According to GGA-PBEsol, PZT 50/50 (P4mm) has a C33 of 111.6 GPa, a C44 of 29.97 GPa, a VRH Poisson's ratio of 0.323, an aggregate compressional wave velocity VP of 4.674 km s⁻¹, an aggregate shear-wave velocity VS of 2.389 km s⁻¹ and a Debye temperature from elastic wave velocities of 334.4 K. According to optB88-vdW, InTaAs2Cl2 (Pm) ((001) in-plane biaxial strain of -0.8%) has a volume of 26.5 A^3/atom. At the GGA-PBE level, Nd2Co15Ga2 (R-3m) shows a volume of 13.3 A^3/atom. At the GGA-PBEsol level, HfZrO4 (Pmmn) shows a computed band-gap energy of 4.26 eV. According to WC, Mn2FePd9 (P4/mmm) (remark: doubtful: it includes the strain energy of another functional's geometry) has a ΔHf of -0.17 eV per atom. According to r²SCAN+rVV10, vanadium nitride (P63/mmc) ((0001) in-plane biaxial strain of +1.5%) has an electronic density of states near the Fermi level (within about 0.2 eV) of 0.415 states/eV per atom. At the GGA-PBE level, a freestanding sheet of BiSb3Te6 shows an ionization potential (IP) of 5.12 eV. At the r2SCAN meta-GGA level, Ta2CuAl5 (P4/mmm) shows an electronic density of states near the Fermi level (within about 0.2 eV) of 0.481 states/eV per atom. At the GGA-PBEsol level, Cd2HgS3 (I-4m2) ((001) in-plane biaxial strain of -2%) shows a lowest zone-center optical phonon frequency (negative if imaginary) of 28.28 cm^-1. Measurements on HfO2 (phase not stated) find a band gap of 5.8 eV (approximate value). According to HSE06@PBE, cubic hafnium oxide (Fm-3m) has a computed band-gap energy of 5.54 eV. When TiSi (Pnma) is measured, the Young's modulus is 264 GPa (polycrystal, nanoindentation at 50 mN). At the GGA-PBEsol level, FeB-type titanium monosilicide (Pnma) shows an electronic density of states near the Fermi level (within about 0.2 eV) of 0.299 states/eV per atom, an arithmetic mean of the Voigt and Reuss shear moduli of 106.0 GPa, a Hill-averaged Young's modulus of 259.2 GPa, a VRH Poisson's ratio of 0.223, an aggregate compressional wave velocity VP of 8.268 km s⁻¹ and an aggregate shear-wave velocity VS of 4.938 km s⁻¹. According to DFT-LDA, HfWN2 (P-6m2) has an electronic density of states near the Fermi level (within about 0.2 eV) of 0.367 states/eV per atom and a ⟨vF⟩ of 2.872 10⁵ m/s. At the GGA-PBE level, Sc3In2N5 (R-3m) (+0.75% biaxial strain in the (0001) plane) shows a lowest zone-center optical phonon frequency (negative if imaginary) of 78.38 cm^-1. At the PET-MAD-S 1.6 (machine-learned potential) level, In4AsN3 (P-43m) (uniaxial [111] strain of +2.25%) shows an E_strained − E_unstrained of 4.239 meV atom⁻¹ and a uniaxial stress (tension positive) of 3.308 GPa. At the GGA-PBEsol level, a freestanding sheet of HfNbS4 (lattice parameters set to HfNbSe4 values) shows a vacuum work function of 5.44 eV. According to GGA-PBE, LuHgSn (F-43m) has a ΔHf of -0.21 eV per atom.